formula	space group	case	theory	calculated direct gap Eg,dir [eV]	lab value
delafossite LaCuO2	R-3m	-	r²SCAN+D4	2.752	-
strontianite (SrCO3)	-	(001) slab, t_film = 17.0 Å	GGA-PBE	3.534	-
trigonal MgSiN2	P3m1, #156	(11-20) slab, t_film = 10.8 Å	GGA-PBEsol	1.663	MgSiN2 (Pna21): smallest direct gap = 6.35 eV (film, optical transmittance)
monoclinic Bi2Sb2SeTe5	C2/m, #12	free-standing 2D crystal, 3 ML	HSE06@PBE	0.608	-
MgO	Fm-3m	(001) surface, 17.0 Å film	HSEsol	5.041	bulk MgO (Fm-3m): band gap = 7.7 eV (approximate)
trigonal HgCd2S2Se	P3m1, #156	(11-20) slab, t_film = 8.5 Å	HSE06@PBE	1.963	-
zinc-blende CdTe	F-43m	(110) surface, 4.6 Å film	HSE06@PBE	2.701	bulk CdTe (F-43m): band gap = 1.45 eV (298 K)
orthorhombic zirconium tin sulfide ZrSnS4	Imma, #74	(110) slab, t_film = 5.1 Å	HSE06@PBE	1.914	-
orthorhombic ordered Cd0.5Hg0.5S	Pmn21, #31	(100) slab, t_film = 4.2 Å	HSE06@PBE	2.783	-
CdCl2	R-3m	sheet, 2 layers	HSE06 hybrid DFT	4.970	bulk CdCl2 (R-3m): band gap = 6.4 eV (single crystal, near-normal-incidence reflectance)
rhombohedral ordered In0.5Ga0.5N	R-3m, #166	-	HSE06 hybrid DFT	1.839	In0.5Ga0.5N (alloy, wurtzite, P63mc): band gap = 1.75 eV (film, 295 K, optical absorption)
trigonal ordered In0.5Ga0.5Se	P-3m1, #164	free-standing 2D crystal, 2 ML	DFT-LDA	1.204	-
monoclinic ordered Hf0.5Zr0.5O2	P21, #4	(100) slab, t_film = 15.3 Å	GGA-PBEsol	3.469	-
orthorhombic ZrGeO4	Cmmm, #65	(010) slab, t_film = 13.4 Å	r2SCAN meta-GGA	1.831	-
YLuN2	P4/mmm	(110) surface, 4.7 Å film	WC	0.364	-
monoclinic scandium aluminum oxide ScAlO3	C2/m, #12	(001) slab, t_film = 12.8 Å	RPBE	4.024	-
monoclinic lithium silver chloride LiAg3Cl4	C2/m, #12	(100) slab, t_film = 19.1 Å	HSE06@PBE	3.020	-
trigonal InBPSb	P3m1, #156	(11-20) slab, t_film = 5.8 Å	PBE0@PBE	1.803	-
monoclinic Bi3SbTe6	Pm, #6	-	HSE06@PBE	0.494	-
hafnon (HfSiO4)	-	(110) slab, t_film = 9.4 Å	PBE0@PBE	6.944	-
tetragonal ordered K0.4Na0.6Cl	I4/mmm, #139	(100) slab, t_film = 6.3 Å	r²SCAN0+D4	6.484	-
In3PAsSb	Imm2	(100) surface, 6.6 Å film	GGA-PBEsol	0.625	-
4H-SiC	-	-	HSE06@PBE	4.425	SiC (cubic, F-43m): smallest direct gap = 6.0 eV (300 K)
diamond cubic Si	Fd-3m	(001) surface, 9.5 Å film, hydrogen-capped	HSE06@PBE	1.957	bulk Si (Fd-3m): smallest direct gap = 3.4 eV (298 K, at Γ)